First-principles data

Formula & Symmetry & Case & Theory & Incompressibility [GPa] & experiment \\
\hline
HgZnSeTe & R3m & - & PET-MAD-S 1.6 (machine-learned potential) & 47 & - \\
In3Ga3Al2Sb8 & P3m1 & - & PET-OMat-S (machine-learned potential) & 41 & - \\
Ca$_{6}$N$_{2}$PSb & P4/mmm, no. 123 & - & PET-OMat-S (machine-learned potential) & 58 & - \\
wurtzite cadmium oxide & - & - & PBE & 93 & CdO (monteponite, Fm-3m): bulk modulus 148 GPa (298 K, isothermal, K' fixed at 4) \\
CdZnS2 & P-4m2 & on the lattice of CdZnSe2 & LDA & 38 & - \\
In$_{5}$GaP$_{6}$ & P31m, no. 157 & - & PET-OMAD-S (machine-learned potential) & 66 & - \\
rock-salt lanthanum monoselenide & - & - & r2SCAN & 74 & bulk modulus 74 GPa (powder, synchrotron X-ray diffraction in a diamond anvil cell) \\
H$_{4}$NF & P6$_{3}$mc, no. 186 & - & PBE+D3 & 35 & - \\
TiNbAlC & P$\bar{6}$m2, no. 187 & - & PBEsol & 168 & TiNbAlC (alloy, P63/mmc): bulk modulus 183 GPa (synchrotron XRD in diamond anvil cell) \\
GaGe & F$\bar{4}$3m, no. 216 & - & MACE-MPA-0 (machine-learned potential) & 42 & - \\
Mn$_{2}$Fe$_{5}$Pt & Amm2, no. 38 & - & PET-OMat-S (machine-learned potential) & 177 & - \\
CuYS2 & I-42d & - & PET-MAD-S 1.6 (machine-learned potential) & 67 & - \\
CaLa$_{2}$ZrO$_{6}$ & P2$_{1}$/c, no. 14 & - & SevenNet-0+D3(BJ) (machine-learned potential) & 127 & - \\
Ta$_{3}$SiC$_{4}$ & P$\bar{4}$3m, no. 215 & - & PET-OMat-S (machine-learned potential) & 199 & - \\
La$_{2}$FeAlO$_{6}$ & P4/mmm, no. 123 & - & PET-OMat-S (machine-learned potential) & 128 & - \\
NbMoN$_{2}$ & P$\bar{3}$m1, no. 164 & - & PET-MAD-S 1.6 (machine-learned potential) & 266 & - \\